Ta2Fe2Ir3Rh in Fmmm by PBEsol -> longitudinal wave speed cL in a polycrystal 5.434 km/s, S-wave velocity of the polycrystalline material 3.126 km/s, θD^el 430.9 K
Ti3ZnIn2 in P4/mmm by PET-OMat-S (machine-learned potential) -> highest Gamma-point phonon wavenumber of the calculated cell 256.1 cm^-1
ZnCd2Al2Se6 in P1 by SevenNet-0 (machine-learned potential) -> B0 28 GPa
wurtzite-stannite MgCu2SiSe4, -2.4% [010] uniaxial strain by PBEsol -> V/N 21.4 Å³/atom [experiment: unstrained MgCu2SiSe4 (Pmn21): volume 21.98 Å³/atom (293 K, diffraction)]